Simulation summary

cubic Cl$_5$HgTl$_3$ in No. 225 | r2SCAN+rVV10 | volume 36.1 Å3/atom
zircon LuO$_4$V | r²SCAN | volume 12.8 Å3/atom [expt.: volume 12.80 Å³/atom (298 K, diffraction)]
tetragonal I$_5$NaSn$_2$ in No. 140 | r2SCAN+rVV10 | volume 36.3 Å3/atom
cubic Pd$_3$S$_4$Y in No. 223, no spin | r²SCAN | volume 18.6 Å3/atom
rhombohedral FeN$_2$Ti in No. 166 | r²SCAN | volume 9.5 Å3/atom
Ti(PO4)F in C2/c | r2SCAN+rVV10 | volume 11.7 Å3/atom
triclinic OPS$_3$Tl$_3$ in No. 2 | r²SCAN | volume 25.9 Å3/atom
rhombohedral Mg$_3$Y in No. 166 | GGA-PBE | volume 25.4 Å3/atom
cubic BaTe in No. 216 | r2SCAN+rVV10 | volume 58.8 Å3/atom [expt.: BaTe (Fm-3m): volume 42.62 Å³/atom (diffraction)]
cubic AgBPt$_7$ in No. 216 | r²SCAN | volume 14.8 Å3/atom
Rh2O3(II)-type Fe$_2$O$_3$ in No. 60 | r2SCAN+U+rVV10 | volume 9.8 Å3/atom [expt.: Fe2O3 (R-3c): volume 10.04 Å³/atom (diffraction)]
tetragonal Cl$_6$CrCs$_2$Sn in No. 139 | r2SCAN+U | volume 30.2 Å3/atom